Task: estimate the PBEsol result for orthorhombic Cd<sub>2</sub>HgS<sub>3</sub> (space group Imm2).
Answer: incompressibility 60 GPa

Q: What does SevenNet-0 (machine-learned potential) give for tetragonal Zr<sub>2</sub>RuNiBi<sub>2</sub> (space group I-42d)?
A: The incompressibility is 114 GPa.

Q: What does MACE-MPA-0 (machine-learned potential) give for tetragonal La<sub>8</sub>AsP<sub>3</sub>Sb<sub>4</sub> (space group I4/mmm)?
A: The incompressibility is 57 GPa.

Task: estimate the PET-OMat-S (machine-learned potential) result for trigonal Nb<sub>2</sub>Ru (space group P-3m1).
Answer: incompressibility 211 GPa

Q: What does HSE06 give for LuAsO3 (space group R3m)?
A: The incompressibility is 81 GPa.

Task: estimate the r2SCAN result for orthorhombic BaNiGe<sub>2</sub> (space group Cmcm) (lattice fixed to that of CaNiGe<sub>2</sub>).
Answer: incompressibility 143 GPa

Task: estimate the HSE06 result for rhombohedral LaKSeTe (space group R3m).
Answer: incompressibility 29 GPa

Task: estimate the PBEsol result for Ta2Ag9Ni (space group P4/mmm).
Answer: incompressibility 139 GPa

Task: estimate the MACE-MPA-0 (machine-learned potential) result for orthorhombic Ti<sub>3</sub>Se (space group Cmcm).
Answer: incompressibility 139 GPa

Q: What does PET-OMAD-S+D3(BJ) (machine-learned potential) give for triclinic C<sub>10</sub>H<sub>6</sub>N<sub>2</sub>O<sub>2</sub> (space group P-1)?
A: The incompressibility is 11 GPa.

Q: What does r2SCAN give for cubic Pt<sub>7</sub>In (space group Fm-3m)?
A: The incompressibility is 245 GPa.

Q: What does PET-OMat-S (machine-learned potential) give for cubic Zr<sub>3</sub>Ge (space group Pm-3n)?
A: The incompressibility is 98 GPa.

Q: What does PBEsol give for TiO<sub>2</sub>-II (space group Pbcn)?
A: The incompressibility is 222 GPa.
In the lab, it shows a bulk modulus of 206 GPa (quasi-hydrostatic compression in a laser-heated diamond anvil cell).

Task: estimate the MACE-MPA-0 (machine-learned potential) result for rhombohedral Na<sub>4</sub>CuP<sub>2</sub> (space group R-3m).
Answer: incompressibility 34 GPa

Task: estimate the PET-MAD-S 1.6 (machine-learned potential) result for triclinic Au<sub>5</sub>ScS<sub>4</sub> (space group P-1).
Answer: incompressibility 62 GPa

Task: estimate the SevenNet-l3i5 (machine-learned potential) result for MnGeN2 (space group P63/mmc).
Answer: incompressibility 110 GPa

Q: What does PET-OMat-S (machine-learned potential) give for tetragonal CdBe<sub>4</sub>S<sub>2</sub>Se<sub>3</sub> (space group I-4m2)?
A: The incompressibility is 72 GPa.

Q: What does MACE-MPA-0 (machine-learned potential) give for FeCo3Al2 (space group P4/mmm)?
A: The incompressibility is 187 GPa.

Task: estimate the PET-OMat-S (machine-learned potential) result for rhombohedral Hf<sub>3</sub>V<sub>2</sub>O<sub>10</sub> (space group R-3m).
Answer: incompressibility 247 GPa

Q: What does PET-OMat-S (machine-learned potential) give for tetragonal V<sub>4</sub>CrCo<sub>3</sub> (space group P4/mmm)?
A: The incompressibility is 198 GPa.

Q: What does SG4 give for rhombohedral BaLa<sub>2</sub>SnO<sub>6</sub> (space group R-3)?
A: The incompressibility is 88 GPa.

Task: estimate the HSE06 result for rhombohedral NbW<sub>6</sub>Al (space group R-3m).
Answer: incompressibility 280 GPa

Q: What does PBEsol give for monoclinic MgSbTe<sub>2</sub>Br (space group C2/m) (lattice fixed to that of MgSbTe<sub>2</sub>I)?
A: The incompressibility is 18 GPa.

Task: estimate the PET-OMat-S (machine-learned potential) result for orthorhombic BaCuPb<sub>2</sub> (space group Cmcm).
Answer: incompressibility 36 GPa

Task: estimate the PET-OMat-S+D3(BJ) (machine-learned potential) result for tetragonal Mg<sub>2</sub>HgZnS<sub>4</sub> (space group I-42m).
Answer: incompressibility 62 GPa

Q: What does PET-OMAD-S (machine-learned potential) give for orthorhombic HfRhSn (space group Pnma)?
A: The incompressibility is 128 GPa.

Task: estimate the PET-OMat-S (machine-learned potential) result for Rh7Zn (space group Fm-3m).
Answer: incompressibility 227 GPa

Q: What does PET-OMat-S (machine-learned potential) give for rhombohedral Be<sub>3</sub>HgZn<sub>3</sub>S<sub>7</sub> (space group R3m)?
A: The incompressibility is 72 GPa.

Q: What does r2SCAN give for VMo6Cr (space group Cmmm)?
A: The incompressibility is 262 GPa.

Task: estimate the PBEsol result for tetragonal TaW<sub>4</sub>Mo<sub>4</sub> (space group I4/mmm).
Answer: incompressibility 293 GPa

Q: What does EAM (force field) give for TiPdAl (space group P63/mmc)?
A: The incompressibility is 93 GPa.

Task: estimate the EAM (force field) result for Ni5Pt3 (space group I-4m2).
Answer: incompressibility 206 GPa